Calculations on LiAl$_{2}$ (Fm$\bar{3}$m) with r²SCAN yield a computed band gap of 0.0 eV. With TM, we obtain for TlS3Cl (R3m) (remark: doubtful) a harmonic average of the effective mass of holes over crystal directions of 3.428 mₑ. With r²SCAN, we obtain for TaNb$_{2}$Sb$_{3}$ (Imm2) (at 3 GPa) a lowest optical-branch frequency at the BZ center (negative for an imaginary mode) of 43.23 cm^-1. With HSE06, we obtain for Zn$_{3}$Pt$_{6}$CoNi$_{2}$ (C2/m) (remark: doubtful) a net spin moment of 0.5 μB per atom. With PBEsol+DMFT, we obtain for TiAgAu (I4mm) a max. long-lived d moment (PM state) of 0.461 μ_B, a max. instantaneous d moment of 1.718 μ_B and a m*/m$_{band}$ of 1.557. Calculations on LiZrRuBi (F$\bar{4}$3m) with SevenNet-0+D3(BJ) (machine-learned potential) yield a heat of formation of -0.3 eV/atom. Calculations on Al$_{4}$S$_{4}$TeSe (Cm) with r²SCAN+D3(BJ) yield a D$_{calc}$ of 3.255 g cm⁻³, an average nearest-neighbour interatomic distance of 2.317 angstrom, an a-axis lattice constant of 20.65 angstrom, a b lattice parameter of 3.615 angstrom, a unit-cell edge length c of 6.068 angstrom and a β (conventional cell) of 94.01 deg. Calculations on vanadium digermanide (Fddd) with r²SCAN yield a lowest optical-branch frequency at the BZ center (negative for an imaginary mode) of 103.4 cm^-1. With HSE06, we obtain for TiCoNiGa (I$\bar{4}$m2) (at 4 GPa) (remark: without LO-TO splitting) a highest-frequency Γ mode without LO–TO splitting of 316 cm^-1. With GGA-PBEsol, we obtain for Sr2RuAuSi2 (P-4m2) a lowest optical-branch frequency at the BZ center (negative for an imaginary mode) of 99.81 cm^-1, a phonon contribution to the basal-plane electrical resistivity at 300 K of 31.14 uOhm cm, a phonon resistivity ρ$_{ph}$ parallel to c at T = 300 K of 29.34 uOhm cm, an EPC constant λ of 0.226 and an electron mean free path at 300 K of 9.290 nm. With r²SCAN, we obtain for WFe$_{5}$ (P$\bar{6}$2m) a lowest optical-branch frequency at the BZ center (negative for an imaginary mode) of 155.8 cm^-1. Calculations on CuGaSi2O6 (R32) with SevenNet-0 (machine-learned potential) yield an average volume per atom of 9 Å³ per atom. Calculations on LaYCu$_{2}$Si$_{2}$ (P$\bar{3}$m1) with GGA-PBEsol yield a C33 of 111.9 GPa, a C44 of 64.48 GPa, a ħω_p (directional average) of 2.883 eV, an in-plane Drude plasma frequency of 3.186 eV, a Drude plasma energy ħω_p along the c axis of 2.155 eV and a direction-averaged ρλ of 27.52 10⁻¹⁶ Ω m². Calculations on MgCu$_{2}$Zn$_{3}$ (Cmmm) with HSEsol yield an average volume per atom of 15 Å³ per atom. Calculations on MgLu$_{2}$SnO$_{6}$ (R$\bar{3}$) (at the lattice parameters of MgLa$_{2}$SnO$_{6}$) with r²SCAN+D3(BJ) (remark: without LO-TO splitting) yield a highest-frequency Γ mode without LO–TO splitting of 638 cm^-1. With MACE-MPA-0 (machine-learned potential), we obtain for NbTi$_{3}$C$_{4}$ (Pmmm) a G$_{VRH}$ of 197.8 GPa, a Hill Young's modulus E$_{H}$ of 481.4 GPa, a VRH Poisson's ratio of 0.217, a v$_{L}$ (polycrystal) of 9.853 km s⁻¹, a transverse sound velocity v$_{t}$ of the polycrystalline aggregate of 5.926 km s⁻¹ and a Debye temperature from elastic constants of 891.5 K. In the lab, Ti0.75Nb0.25C (alloy, Fm-3m) shows a Young's modulus of 497 GPa (nanoindentation). With PET-MAD-S 1.6 (machine-learned potential), we obtain for Cs$_{2}$Li$_{4}$PSb (Pmm2) (remark: without LO-TO splitting) a highest-frequency Γ mode without LO–TO splitting of 455 cm^-1. With SG4, we obtain for TaPbP (P4/nmm) a D(E) averaged from about 0.2 eV below to about 0.2 eV above E$_{F}$ of 0.444 states/eV per atom. With MACE-MPA-0 (machine-learned potential), we obtain for Mg$_{2}$Zn$_{3}$Te$_{5}$ (I$\bar{4}$m2) (-0.75% [110] uniaxial strain) a strain energy of 0.148 meV per atom and a uniaxial normal stress (compression negative) of -0.197 GPa. Calculations on calcium peroxide (Immm) with GGA-PBEsol (remark: without LO-TO splitting) yield a highest-frequency Γ mode without LO–TO splitting of 908 cm^-1. Calculations on SbGa$_{4}$As$_{5}$ (R3m) with GGA-PBEsol yield an average volume per atom of 25 Å³ per atom. With r²SCAN, we obtain for Ti2Sn (P63/mmc) (-1.5% biaxial strain in the (0001) plane) an average volume per atom of 18 Å³ per atom. When unstrained Ti2Sn (P63/mmc) is measured, the volume is 17.81 Å³/atom (diffraction). With GGA-PBEsol, we obtain for TiWAlC (P-3m1) an average volume per atom of 13 Å³ per atom. Calculations on magnesium orthosilicate (Fd$\bar{3}$m) (+3% [111] uniaxial strain) with r²SCAN yield an a-axis lattice constant of 8.103 angstrom, a D$_{calc}$ of 3.516 g cm⁻³, an average nearest-neighbour interatomic distance of 1.784 angstrom, a shortest Si–neighbor distance in the first coordination shell of 1.670 angstrom, a first-shell Si bond distance (max.) of 1.677 angstrom and an average strain perpendicular to the loading direction of -0.571 %. As measured, unstrained Mg2SiO4 (ringwoodite, Fd-3m) has a density of 3.562 g/cm³. As measured, unstrained Mg2SiO4 (spinel, Fd-3m) has a = 8.085 Å. With r²SCAN, we obtain for ditantalum silicide (I4/mcm) (biaxial ε$_{∥}$ = -1.5%, (001) plane) an average volume per atom of 16 Å³ per atom. With r²SCAN, we obtain for CdSiF$_{6}$ (R$\bar{3}$) (biaxial ε$_{∥}$ = +2%, (10$\bar{1}$0) plane) a strain energy of 2.064 meV per atom and a direction-averaged in-plane stress σ$_{ip}$ (positive for tension) of 1.327 GPa. With GGA-PBEsol, we obtain for NiAu$_{2}$In (P4/mmm) (remark: without LO-TO splitting) a highest-frequency Γ mode without LO–TO splitting of 175 cm^-1. Calculations on K2GeH6 (P-3m1) with PET-OMat-S+D3(BJ) (machine-learned potential) yield a C44 of 13.63 GPa, a VRH Poisson's ratio of 0.205, a v$_{L}$ (polycrystal) of 4.259 km s⁻¹, a transverse sound velocity v$_{t}$ of the polycrystalline aggregate of 2.594 km s⁻¹ and a Debye temperature from elastic constants of 369.2 K. With GGA-PBEsol, we obtain for LaN (P63/mmc) a C33 of 193.1 GPa, a C44 of 51.91 GPa and a VRH Poisson's ratio of 0.410. With GGA-PBEsol, we obtain for Ba$_{2}$Al (I4/mmm) a D(E) averaged from about 0.2 eV below to about 0.2 eV above E$_{F}$ of 0.754 states/eV per atom, an average Fermi velocity of 4.531 10⁵ m/s, a G$_{VRH}$ of 11.56 GPa, a Hill Young's modulus E$_{H}$ of 27.54 GPa, a C11 of 34.84 GPa and a C12 of 13.96 GPa. With GGA-PBEsol, we obtain for Nb$_{2}$Ta$_{2}$GeSi (P4mm) (remark: doubtful: the cell is unstable against strain in DFT) a C11 of 212.1 GPa, a C12 of 253.0 GPa, a C13 of 110.3 GPa, a C33 of 392.6 GPa and a C44 of 74.88 GPa. Calculations on CsMg$_{4}$PAs$_{2}$ (P4/mmm) with optPBE-vdW yield a computed E$_{g}$ (direct) of 1.480 eV.